DFT results

## ordered Sn₀.₂₅Si₀.₇₅O₂ [#143], at 1.5 GPa
WC results
hole effective mass (harmonic mean over directions): 2.190 m₀

## TiFeCoNi [#99]
WC results
remark: doubtful: it includes the strain energy of another functional's geometry
formation energy: -0.2 eV/atom

## NbO [#221], +2% biaxial strain in the (001) plane, other dimensions held
DFT (PBEsol) results
remark: without LO-TO splitting
highest Γ-point phonon frequency: 492 cm-1

## SrHg₂Si₂ [#44], +2.4% biaxial strain in the (001) plane, other dimensions held
DFT (PBEsol) results
mean density of states in a window of roughly ±0.2 eV centred on EF: 0.335 states/eV per atom

## Al₂B₃N₃P₂ [#8]
DFT (PBE) results
volume per atom: 10 Å3/atom

## Sr₂HfPbO₆ [#87]
HSE06@PBE results
calculated bandgap energy: 4.0 eV

## Pt₂PdNiGe₄ [#6], at 4.5 GPa
WC results
mean density of states in a window of roughly ±0.2 eV centred on EF: 0.288 states/eV per atom

## FePtNi6 [Cmcm], +1.5% biaxial strain in the (010) plane
PET-OMat-S (machine-learned potential) results
volume per atom: 12 Å3/atom

## ZrCl4 [P2/c], -4.5% uniaxial strain along [010]
PBE+D3(BJ) results
first-shell Zr bond distance (max.): 2.660 Å
strain averaged over the two transverse directions: 1.123 %

## rock-salt TlBr
DFT (PBE) results
volume per atom: 39 Å3/atom
expt.: TlBr (Pm-3m): volume 31.52 Å³/atom (diffraction)

## CoAg₃ [#25], +3% uniaxial strain along [100]
EAM (force field) results
strain energy: 4.795 meV atom⁻¹
axial stress under uniaxial loading (tensile positive): 3.015 GPa

## Nb4CN3 [P3m1], P3m1 order with 25% unlike pairs
r²SCAN+D3(BJ)-ATM results
volume per atom: 11 Å3/atom